First-principles data

Formula; Symmetry; Case; Theory; Calculated E_gap [eV]; experiment
BeCd3S4; I-42m, no. 121; -; evGW@r2SCAN; 3.1; -
r-BN; R3m, no. 160; -; HSE; 5.4; optical gap 5.95 eV (3-layer polytype, 8 K, micro-photoluminescence)
CdBiSbTe; R3m, no. 160; keeping the CdInSbTe lattice; r²SCAN; 0.4; -
Y2Lu2O; P4/mmm, no. 123; -; r²SCAN; 0.0; -
MgZn3S4; P-4m2, no. 115; -; GW (G0W0@r2SCAN); 3.9; Zn0.75Mg0.25S (alloy, P63mc): band gap 3.95 eV (film, 300 K, optical transmission)
BeMg3TeS3; R3m, no. 160; -; evGW0@r2SCAN; 3.6; -
Nb5W3; R32, no. 155; -; HSE; 0.0; -
SrMg2Ti2O7; Imm2, no. 44; P = 4 GPa; GW (G0W0@PBE); 4.0; -
Al2PAs; P-4m2, no. 115; -1.2% [001] uniaxial strain; GGA-PBEsol; 1.1; -
Bi3InSe6; R3m; -; LDA; 0.3; Bi1.5In0.5Se3 (alloy, R-3m): band gap 0.6 eV (film, optical)
SrPbNb2O8; C2/m; -; LDA; 2.7; -
In3Al2Ga2SbAs6; Cm, no. 8; -; evGW@r2SCAN; 1.0; -
Sn3ZrSe8; P-3m1, no. 164; -; GGA-PBEsol; 0.3; -
SrZrSi2O7; C2, no. 5; -; LDA; 4.6; -
Sc4Ru; I4/m, no. 87; -; HSE; 0.0; -
ZrNbAl4; F-43m, no. 216; -; r2SCAN-L; 0.0; -